First-principles data

Al$_2$Ge$_2$O$_7$ in #227; MACE-MPA-0 (machine-learned potential); atomic volume 9.4 Å³ per atom; vs experiment: Al2Ge2O7 (C2/c): volume 11.39 Å³/atom (diffraction)
Zr5Fe4Co in P4/mmm; r²SCAN (remark: doubtful); atomic volume 16.5 Å³ per atom
CsFeH$_4$Rb in #119; r²SCAN; atomic volume 22.9 Å³ per atom
CuGaPt$_2$ in #139; r²SCAN; atomic volume 13.9 Å³ per atom
CrF$_4$Na$_2$ in #14; r²SCAN; atomic volume 12.6 Å³ per atom; vs experiment: volume 12.92 Å³/atom (diffraction)
BaCa$_3$OSb$_2$ in #107; MACE-MPA-0 (machine-learned potential); atomic volume 28.7 Å³ per atom
AlBIn$_2$Sb$_4$ in #8; GGA-PBEsol; atomic volume 28.6 Å³ per atom
GaInS$_2$Se in #36; r2SCAN+D3(BJ); atomic volume 23.3 Å³ per atom